Task: estimate the RPBE result for AuCoSe4 (P21/c, #14).
Answer: calculated band gap 0.00 eV

Q: What does PET-MAD-S 1.6 (machine-learned potential) give for In4GaP2As3 (Imm2)?
A: The elastic Debye temperature is 267.9 K.

Q: What does DFT (LDA) give for the (100) surface plane of Pd2SrAs2 (I4/mmm, #139) (slab thickness = 4.4 Å)?
A: The density of states within about 0.2 eV of the Fermi level is 0.431 states/eV per atom.

Task: estimate the DFT (PBE) result for neutral antisite ruthenium on the titanium sublattice (Ru_Ti) in Ru2NbTi (P4/mmm, #123) (32-site supercell, all Δμ = 0 relative to the elemental phases).
Answer: formation energy 2.64 eV

Task: estimate the PET-OMat-S (machine-learned potential) result for a neutral vacant germanium site (Va_Ge) in Si7Ge (P-43m, #215) (32-site supercell, μ_Ge at the Ge-rich limit).
Answer: formation energy 3.65 eV

Task: estimate the DFT (PBEsol) result for indium substituting for cadmium (In_Cd) in cubic spinel Cr2CdO4 (1 out of 4).
Answer: substitution energy 0.46 eV

Q: What does DFT (LDA) give for PbSiO4 (Pmn21, #31)?
A: The lattice constant a is 3.007 Å, the lattice constant b is 9.507 Å, the lattice constant c is 4.424 Å, the density is 7.858 g/cm³, the mean distance to the nearest neighbour is 1.881 Å and the shortest distance between two atoms is 1.750 Å.

Task: estimate the PW91 result for NiFe7 (Cmmm, #65).
Answer: density of states within about 0.4 eV of the Fermi level 1.103 states/eV per atom, spin polarisation near the Fermi level -7.83 % and largest spin moment on one atom 2.379 μB

Task: estimate the DFT (PBEsol) result for Ge2SeS3 (C2).
Answer: volume 24.3 Å³ per atom

Q: What does vdW-DF-cx give for a neutral vacant sulfur site (Va_S) (site 4 of 4) in MoW3S8 (Imm2, #44) (24-site supercell, all Δμ = 0 relative to the elemental phases)?
A: The formation energy is 3.55 eV.

Task: estimate the DFT (PBE) result for the (11-20) surface plane of Mg2SSe (P3m1, #156) (slab thickness = 12.5 Å).
Answer: ionization energy 6.32 eV

Task: estimate the LDA (VWN) result for aluminum substituting for tin (Al_Sn) in SnS2 (I41/amd, #141) (1 out of 8).
Answer: calculated widest gap near the Fermi level 0.859 eV and calculated gap between filled and empty levels 0.000 eV
As measured, SnS2 (P-3m1) has a band gap of 2.22 eV (single crystal, n-type, grown by chlorine vapor transport).

Task: estimate the MACE-MPA-0 (machine-learned potential) result for Nb2O5 (Pbam, #55).
Answer: volume 17.7 Å³ per atom
As measured, Nb2O5 (C2/c) has a volume of 11.91 Å³/atom (diffraction).

Task: estimate the DFT (PBEsol) result for tin substituting for tungsten (Sn_W) in WHfN2 (P-6m2, #187) (1 out of 9).
Answer: substitution energy 3.93 eV

Q: What does DFT (PBEsol) give for BaCa2F6 (P-3m1)?
A: The lowest optical phonon at the zone centre (negative if imaginary) is 80.71 cm⁻¹.

Task: estimate the revPBE result for the (11-20) surface plane of AlGaPSb (P3m1, #156) (slab thickness = 6.2 Å) (remark: doubtful: it includes the strain energy of another functional's geometry).
Answer: surface energy 0.38 J/m²

Task: estimate the r²SCAN+rVV10 result for the (010) surface plane of GaIn3P4 (Cm, #8) (slab thickness = 6.1 Å).
Answer: ionization energy 5.48 eV

Task: estimate the SevenNet-0+D3(BJ) (machine-learned potential) result for cadmium substituting for bismuth (Cd_Bi) in demicheleite-(Br) (BiSBr) (1 out of 8).
Answer: substitution energy 0.51 eV

Task: estimate the PBEsol+D3(BJ) result for the (11-20) surface plane of Al5P4As (R3m, #160) (slab thickness = 7.9 Å).
Answer: electron affinity 4.41 eV

Q: What does DFT (r2SCAN) give for InBAsBi (R3m, #160)?
A: The calculated band gap is 0.00 eV.

Task: estimate the PET-MAD-S 1.6 (machine-learned potential) result for AlCu (P-6m2).
Answer: volume 13.3 Å³ per atom
In the lab, AlCu (C2/m) shows a volume of 14.03 Å³/atom (diffraction).

Task: estimate the PBE0@PBE result for the (11-20) surface plane of SnPbSTe (R3m, #160) (slab thickness = 8.8 Å).
Answer: electron affinity 3.13 eV

Task: estimate the DFT (PBEsol) result for Au2Ag (P-3m1).
Answer: formation energy -0.04 eV per atom

Q: What does PET-OMat-S+D3(BJ) (machine-learned potential) give for Nb2Br5Cl3 (Cm, #8)?
A: The volume is 27.7 Å³ per atom.

Q: What does DFT (PBEsol) give for Ga2S2Se (Cc, #9)?
A: The lattice constant a is 11.31 Å, the lattice constant b is 6.561 Å, the lattice constant c is 7.048 Å, the density is 4.173 g/cm³, the mean distance to the nearest neighbour is 2.337 Å and the β of the conventional cell is 120.7 °.

Q: What does DFT (PBEsol) give for a neutral Se vacancy (next to 3 Cd and 1 Zn) in CdZn3S2Se2 (P3m1) (32-atom cell)?
A: The mean outward shift of the defect site's first shell of neighbours is -0.266 Å and the largest shift of a host atom is 0.554 Å.

Task: estimate the DFT (PBEsol) result for WC-type NbN.
Answer: volume 10.6 Å³ per atom
In experiments on it, the volume is 10.44 Å³/atom (diffraction).

Task: estimate the hybrid DFT (HSE06) result for the (0001) surface plane of Rh2O3 (R-3c, #167) (slab thickness = 4.7 Å).
Answer: work function 5.21 eV

Q: What does DFT (r2SCAN) give for wurtzite MgSe (P63mc, #186)?
A: The calculated smallest direct gap is 3.358 eV.
In the lab, MgSe (zinc blende, F-43m) shows a band gap of 4.05 eV (300 K).

Q: What does DFT (r2SCAN) give for a 2D form of Sn2TiS6 (C2/m, #12) (2 monolayers)?
A: The electron affinity is 5.89 eV.

Task: estimate the DFT (r2SCAN) result for the (100) surface of BeCdSn2P4 (I-4) (8.5 Å film).
Answer: ionization energy 4.97 eV

Q: What does DFT (LDA) give for a neutral vacant tellurium site (Va_Te) (site 3 of 6) in a sheet of BiSb3Te6 (20-site supercell)?
A: The work function is 4.55 eV.